Simulation summary

Experimentally, BaO2 (I4/mmm) has a volume of 16.52 Å³/atom (diffraction).
Task: estimate the LDA result for tetragonal BaO2.
Answer: volume 15.5 Å³ per atom

In experiments on NiSi2 (Fm-3m), the volume is 13.17 Å³/atom (diffraction).
Q: What does optB88-vdW give for fluorite-type NiSi2?
A: The volume is 13.6 Å³ per atom.

Q: What does PBEsol give for InAlWO6 in P-31c (+2% biaxial strain in the (0001) plane)?
A: The volume is 11.2 Å³ per atom.

Task: estimate the r2SCAN result for TiVCr4 in F-43m.
Answer: volume 12.8 Å³ per atom

Task: estimate the MACE-MPA-0 (machine-learned potential) result for orthorhombic Hf2GeTiO8 in Cmmm.
Answer: volume 11.5 Å³ per atom

Q: What does MACE-MPA-0 (machine-learned potential) give for tetragonal Au2CuSbSe4 in I-42m (at 1 GPa)?
A: The volume is 25.9 Å³ per atom.

Q: What does r2SCAN+rVV10 give for monoclinic MoSTe in Cm?
A: The volume is 22.2 Å³ per atom.

Task: estimate the HSE06 result for tetragonal MnFe2ZnN in P4/mmm ((110) biaxial strain, ε = -1%).
Answer: volume 11.8 Å³ per atom